DFT results

When Cr₇V [Pm3̄, #200] is calculated with LDA (VWN) (remark: doubtful: it includes the strain energy of another functional's geometry), the energy of mixing from Cr and V in the Pm-3n structure is 10.06 meV/atom.
We ran HISS on BeAl2Te3Se [P1] (-3% uniaxial strain along [100]) and found that its calculated band gap is 2.6 eV.
We ran rev-vdW-DF2 on Ni3In [P63/mmc] (-2.4% uniaxial strain along [1-100]) and found that its magnetic moment is 0.1 μB/atom.
When Al₃V₂Nb [C2/m, #12] is calculated with DFT (r2SCAN), the mean distance from V to its 12 nearest neighbours is 2.759 Å and the mean distance from Nb to its 12 nearest neighbours is 2.791 Å.
When AgRb₃I₄ [Cmmm, #65] is calculated with PET-OMat-S (machine-learned potential), the formation energy is -1.2 eV/atom.
When H4CrO2Br2 [C2/m] is calculated with PBEsol+U, the magnetic moment is 0.4 μB/atom.
When AuSbAs [P3m1] is calculated with hybrid DFT (HSE06), the density of states within about 0.2 eV of the Fermi level is 0.372 states/eV per atom and the mean Fermi velocity is 10.56 10⁵ m/s.
We ran hybrid DFT (HSE06) on Ta₃AsP₂ [P6̄m2, #187] and found that its calculated band gap is 0.0 eV.
We ran DFT-PBEsol on FeSc₅Po₆ [P3̄1m, #162] (remark: not the ground state) and found that its formation energy is -0.6 eV/atom.
We ran r²SCAN+D3(BJ) on Al₄MgY [F4̄3m, #216] and found that its volume is 19 Å³/atom.
We ran r²SCAN+SOC on L21 AlCu₂Mn and found that its density of states within about 0.2 eV of the Fermi level is 0.312 states/eV per atom, its largest spin moment on one atom is 3.819 μB and its largest orbital moment on one atom, in size is 0.004 μB. Measurements on it find an ordered moment of 3.7 μB (for Mn, 77 K, neutron diffraction).
We ran DFT-PBEsol on ordered Pb₂CdS₁.₅Se₁.₅ [C2/m, #12] (uniaxial strain ∥ [010]: +1.5%) and found that its volume is 25 Å³/atom.
When ordered SrBr₀.₂₅Cl₁.₇₅ [Pm, #6] is calculated with PET-OMAD-S+D3(BJ) (machine-learned potential), the formation energy is -2.6 eV/atom.
When GaHgBr₄ [P1̄, #2] is calculated with HSE06+D3(BJ), the volume is 30 Å³/atom.
When Al₂In₂N₃As [Pmm2, #25] (in the unit cell of Ga₂Al₂N₃As) is calculated with SevenNet-l3i5 (machine-learned potential) (remark: doubtful: it relaxed to a cell whose proportions differ from the given one's by over 8%; without LO-TO splitting), the highest zone-center phonon is 768 cm-1.
We ran hybrid DFT (HSE06) on InPtTi [P6₃/mmc, #194] and found that its calculated band gap is 0.0 eV.
When ordered Zn₀.₂Cd₀.₈S₀.₈Te₀.₂ [I4̄, #82] is calculated with MACE-MPA-0 (machine-learned potential), the shear modulus (Hill average) is 16.12 GPa, the Young's modulus (Hill average) is 43.53 GPa, the elastic constant C11 is 65.84 GPa, the elastic constant C12 is 36.88 GPa, the elastic constant C13 is 42.37 GPa and the elastic constant C33 is 60.96 GPa.
When MgZrZn [P4/nmm] (+1.2% biaxial strain in the (001) plane) is calculated with hybrid DFT (HSE06), the density of states within about 0.2 eV of the Fermi level is 0.491 states/eV per atom, the energy relative to the unstrained cell is 2.072 meV/atom and the mean in-plane stress, positive in tension is 1.158 GPa.
When Sn₂Rh₃Ca [P6mm, #183] is calculated with DFT-PBEsol, the elastic constant C44 is 69.03 GPa, the Drude plasma energy (mean over directions) is 5.156 eV, the Drude plasma energy (in the basal plane) is 3.186 eV, the Drude plasma energy (along c) is 7.710 eV, the resistivity times mean free path, ρλ (mean over directions) is 11.90 10⁻¹⁶ Ω m² and the resistivity times mean free path, ρλ (in the basal plane) is 26.44 10⁻¹⁶ Ω m².
When cinnabar (mercury(II) sulfide) [P3₂21, #154] (biaxial ε∥ = -1.5%, (101̄0) plane) is calculated with MACE-MPA-0+D3(BJ) (machine-learned potential), the volume is 23 Å³/atom. Measurements on unstrained HgS (P3221) find a volume of 23.55 Å³/atom (diffraction).
When CsO₂F₂ [C2/m, #12] (in the unit cell of RbO₂F₂) is calculated with DFT-PBEsol (remark: without LO-TO splitting), the highest zone-center phonon is 1612 cm-1.
We ran BEEF-vdW on Pd₅Ge [C2/m, #12] and found that its density of states within about 0.2 eV of the Fermi level is 0.631 states/eV per atom.
We ran DFT (r2SCAN) on ordered Mg₀.₄Cd₀.₆Te [I4̄m2, #119] and found that its shear modulus (Hill average) is 13.90 GPa, its Young's modulus (Hill average) is 37.32 GPa, its elastic constant C11 is 62.44 GPa, its elastic constant C12 is 22.99 GPa and its elastic constant C13 is 33.76 GPa.
When W2Mo2S7Se [P3m1] (+1.5% biaxial strain in the (0001) plane) is calculated with SCAN+rVV10, the volume is 19 Å³/atom.